First-principles data

Ca₃Ag₃AsP₂ (space group P6̄, hexagonal) by SevenNet-0 (machine-learned potential) => volume 21 Å3/atom
ZnGeP2 (space group P-4m2), neutral Zn vacancy, 32-atom cell by r²SCANh => computed widest gap in the density of states around E_F 0.587 eV, computed energy separation between the highest filled and lowest empty states 0.000 eV, net μ_spin per cell 0.002 μB, maximum atom-resolved spin moment 0.000 μB [experimental value: undoped ZnGeP2 (I-42d): band gap 2.0 eV (single crystal, absorption edge and electroreflectance)]